DFT results

We ran MACE-MPA-0 (machine-learned potential) on Nb2W (space group I4/mmm, tetragonal) (remark: without LO-TO splitting) and found that its highest-frequency Γ mode without LO–TO splitting is 226 cm⁻¹.
When Co2RhNi3Zn6 (space group Immm, orthorhombic) is calculated with DFT (r2SCAN) (remark: without LO-TO splitting), the highest-frequency Γ mode without LO–TO splitting is 282 cm⁻¹.
We ran PET-OMat-S (machine-learned potential) on La6AsP3Se2 (space group C2, monoclinic) (+1.6% (100) biaxial strain) (remark: without LO-TO splitting) and found that its highest-frequency Γ mode without LO–TO splitting is 243 cm⁻¹.
When CdIr2Sn2 (space group P-3m1, trigonal) is calculated with hybrid DFT (HSE06) (remark: without LO-TO splitting), the highest-frequency Γ mode without LO–TO splitting is 199 cm⁻¹.
When HfSiC2 (space group Pmc21, orthorhombic) is calculated with SevenNet-0 (machine-learned potential) (remark: without LO-TO splitting), the highest-frequency Γ mode without LO–TO splitting is 770 cm⁻¹.
We ran DFT (PBEsol) on Ta2IrPtCu2Al2 (space group P-4m2, tetragonal) (remark: without LO-TO splitting) and found that its highest-frequency Γ mode without LO–TO splitting is 296 cm⁻¹.
We ran PET-OMAD-S (machine-learned potential) on Ag3In (space group P-6m2, hexagonal) (remark: without LO-TO splitting) and found that its highest-frequency Γ mode without LO–TO splitting is 167 cm⁻¹.
We ran rigid-ion Morse (force field) on BaZrO3 (space group R-3c) (remark: doubtful; without LO-TO splitting) and found that its highest-frequency Γ mode without LO–TO splitting is 815 cm⁻¹. Experiment gives BaZrO3 (cubic perovskite, Pm-3m) a highest zone-centre phonon of 520 cm⁻¹ (ceramic, IR spectroscopy).